Calculated properties

Calculations on monoclinic K3GaSe3 [P21/c, monoclinic] (ε_biax = -1.5% in the (010) plane) with HSE06@PBE yield a computed Eg of 2.94 eV. With DFT (r2SCAN), we obtain for SnSi11 [P3m1] (-2.25% biaxial strain in the (0001) plane, other dimensions held) a computed Eg of 0.00 eV. With WC, we obtain for orthorhombic Ba2LaCu2BiO7 [Pmm2, orthorhombic] a computed Eg of 0.00 eV. Calculations on tetragonal Ge2CO2 [I-4m2, tetragonal] with revPBE yield a computed Eg of 1.43 eV. Calculations on high cristobalite (SiO2) with DFT (r2SCAN) yield a computed Eg of 6.04 eV. Experimentally, SiO2 (quartz, P3121) has a band gap of 9.0 eV (approximate). Calculations on trigonal InGaPSb [P3m1, trigonal] (ε_biax = +2.4% in the (0001) plane) with r2SCANh yield a computed Eg of 0.56 eV. Calculations on orthorhombic Ag2PbGeTe4 [Ama2, orthorhombic] with optB88-vdW yield a computed Eg of 0.61 eV. Calculations on a sheet of TiSnS4 (isotropic in-plane strain of -1%) with DFT-PBEsol yield a computed Eg of 0.00 eV. Calculations on CaH2O2 [P-3m1] (+1.5% biaxial strain in the (0001) plane) with GW (G0W0@LDA) yield a computed Eg of 6.84 eV. Calculations on BaRhAgAs2 [I-4m2] (-3% biaxial strain in the (001) plane) with DFT-PBEsol yield a computed Eg of 0.00 eV. Calculations on beta-GaAlO3 with HSE06@PBE yield a computed Eg of 5.15 eV. Experimentally, GaAlO3 (alloy, R-3c) has a band gap of 6.45 eV (film, XPS energy-loss onset). Calculations on hexagonal WSTe [P-6m2, hexagonal] with hybrid DFT (HSE06) (remark: doubtful: the step to a band edge, which was taken from another method's bands, may not hold here) yield a computed Eg of 0.26 eV.